DFT results

formula, symmetry, system, functional, result, observed
Ge4S2SeTe, C2/m, -, MACE-MPA-0 (machine-learned potential), bulk modulus 59 GPa, -
Ag2CaH2Cl2, P4/mmm, -, PBE+D4, lowest optical phonon at the zone centre (negative if imaginary) -826.6 cm⁻¹, -
InGa3SeS3, P3m1, -, PBE+D3(BJ), mean electron mass 0.16 electron masses, -
Cd3ZnTe2Se2, Cmm2, -, Stillinger-Weber (force field), volume 29 Å³ per atom, -
Cs2PbGeI6, Fm-3m, -, GGA-PBEsol, mean electron mass 0.12 electron masses, -
Ag, -, -, PET-OMat-S (machine-learned potential), shear modulus (Hill average) 21.73 GPa; Young's modulus (Hill average) 60.21 GPa; elastic constant C11 102.5 GPa; elastic constant C12 80.07 GPa; elastic constant C44 33.82 GPa, "shear modulus = 30.3 GPa (293 K, isotropic aggregate), Young's modulus = 82.7 GPa (fcc), C11 = 124 GPa (A1, single crystal, 298 K, adiabatic), C12 = 93.7 GPa (single crystal, 298 K), C44 = 45.4 GPa (fcc, single crystal, 298 K, adiabatic)"
Mg3SnO4, Pm-3m, -, SevenNet-0 (machine-learned potential), lowest optical phonon at the zone centre (negative if imaginary) -83.10 cm⁻¹, -
InGaN2, P3m1, +1.5% biaxial strain in the (0001) plane, HSE06@PBE, calculated smallest direct gap 1.251 eV, "In0.5Ga0.5N (alloy, wurtzite, P63mc): band gap = 1.75 eV (film, 295 K, optical absorption)"
Ge, Ia-3, -, r²SCAN, volume 21 Å³ per atom, Ge (Fd-3m): volume = 22.63 Å³/atom (diffraction)
WAs, I4_1md, -, GGA-PBEsol, density of states within about 0.2 eV of the Fermi level 0.628 states/eV per atom; mean Fermi velocity 4.104 10⁵ m/s; shear modulus (Hill average) 86.61 GPa; Young's modulus (Hill average) 229.9 GPa; elastic constant C11 332.8 GPa; elastic constant C12 199.4 GPa, -
LiTiTe2, P-3m1, -, LDA, density of states within about 0.2 eV of the Fermi level 0.659 states/eV per atom; mean Fermi velocity 3.325 10⁵ m/s; largest spin moment on one atom 0.000 μB, -
MgAl, Fd-3m, -, MS2, volume 19 Å³ per atom, -
Mg3Zn4O7, R3m, "R3m-ordered, unlike-pair fraction 14%", SevenNet-l3i5 (machine-learned potential), energy relative to the R3m order with 29% unlike pairs 2.824 meV/atom, -
Mg6ZnO7, R-3m, +1% uniaxial strain along [11-20], r²SCAN, "hole mass (harmonic mean over directions) 1.654 m_e; energy relative to the unstrained cell 0.883 meV/atom; uniaxial stress, positive in tension 2.998 GPa", -
Mn2SbO6, P4_2/mnm, -, r²SCAN, net moment 0.8 μB per atom, -
GaAlBAs3, P3m1, -, SevenNet-0 (machine-learned potential), bulk modulus 72 GPa, -
Si7C, P-43m, biaxially strained by -0.8% in the (111) plane, PW91, calculated band gap 0.0 eV, -
AgCu3O2, Cmce, biaxially strained by -1% in the (001) plane, GGA-PBE, mean electron mass 1.37 electron masses, -
In3GaSe4, -, "ultrathin sheet, ε_biax = +4% in plane", HSE06@PBE, calculated band gap 1.6 eV, -
BaPbZrSnO6, Pmm2, -, HSEsol, calculated band gap 4.5 eV, -
Pt3PdSi2, Amm2, -1% biaxial strain in the (010) plane, GGA-PBEsol, lattice constant a 7.096 Å; lattice constant b 11.31 Å; lattice constant c 6.367 Å; density 14.58 g/cm³; mean distance to the nearest neighbour 2.427 Å; shortest distance from Pd to its first shell of neighbours 2.496 Å, -
Rb2TiCl4Br2, Imm2, on the lattice of Cs2TiCl4Br2, GGA-PBEsol, mean distance to the nearest neighbour 2.665 Å; mean distance from the Rb site to its 12 nearest neighbours 3.666 Å, -
HfWN2, P3m1, -, r²SCAN, density of states within about 0.2 eV of the Fermi level 0.233 states/eV per atom; mean Fermi velocity 2.134 10⁵ m/s, -
Hf3Ge3N8, R3, -, GGA-PBEsol, volume 13 Å³ per atom, -